Calculated properties

Ga4AlP5 [Cm] was studied in GGA-PBE, where its a-axis lattice constant equals 12.91 Å, its unit-cell parameter b equals 3.894 Å, its cell length c equals 9.534 Å, its ρ equals 3.669 g cm⁻³, its mean nearest-neighbor separation equals 2.382 Å and its β angle of the conventional unit cell equals 119.5 °. Hg₂SSe [Amm2] was studied in rev-vdW-DF2, where its ρ equals 8.931 g cm⁻³, its mean nearest-neighbor separation equals 2.694 Å, its a-axis lattice constant equals 3.843 Å, its unit-cell parameter b equals 3.752 Å, its cell length c equals 13.21 Å and its average nearest-neighbor distance at the 5-coordinate Hg site equals 2.805 Å. GeBi₄Te₇ [P3̄m1] (at a pressure of 3 GPa) was studied in DFT-LDA, where its harmonic average of the effective mass of holes over crystal directions equals 0.041 m_e. Within GGA-PBE, SrAl₆HfO₁₂ [C2] (-1.5% (001) biaxial strain) is found to have an a-axis lattice constant of 10.21 Å, a unit-cell parameter b of 8.995 Å, a cell length c of 5.916 Å, a ρ of 4.156 g cm⁻³, a mean nearest-neighbor separation of 1.809 Å and a distance from oxygen to the closest atom in its first coordination shell of 1.703 Å. silicon-XII was studied in revPBE (remark: doubtful: it includes the strain energy of another functional's geometry), where its energy relative to the lonsdaleite phase equals 161.6 meV per atom. Within r²SCAN, YAl2 [Fd-3m] (at 0.5 GPa) is found to have a lowest zone-center optical phonon frequency (negative if imaginary) of 166.6 cm-1. Within PET-MAD-S 1.6 (machine-learned potential), heazlewoodite (nickel subsulfide) (+1.2% (112̄0) biaxial strain) is found to have an average volume per atom of 13.3 A^3/atom. When unstrained Ni3S2 (R32) is measured, the volume is 13.50 Å³/atom (diffraction). stannite copper cadmium tin selenide [I4̄2m] was studied in GGA-PBE, where its average volume per atom equals 25.3 A^3/atom. Experiment gives it a volume of 24.26 Å³/atom (diffraction). Within GGA-PBEsol, NaLiNb₂Se₆ [R3] is found to have a calculated energy gap of 0.43 eV. magnesium selenide [P6₃mc] (+3.6% shear, axes [112̄0] and [11̄00]) was studied in DFT-LDA, where its CBM effective mass equals 0.18 m_e. Within GFN1-xTB (tight binding), GeSi₄C₅ [Imm2] is found to have an average volume per atom of 11.5 A^3/atom. Within GGA-PBEsol, Sc₈YInN₁₀ [P1̄] (remark: doubtful: it includes the strain energy of another functional's geometry) is found to have an E_f of -1.82 eV per atom.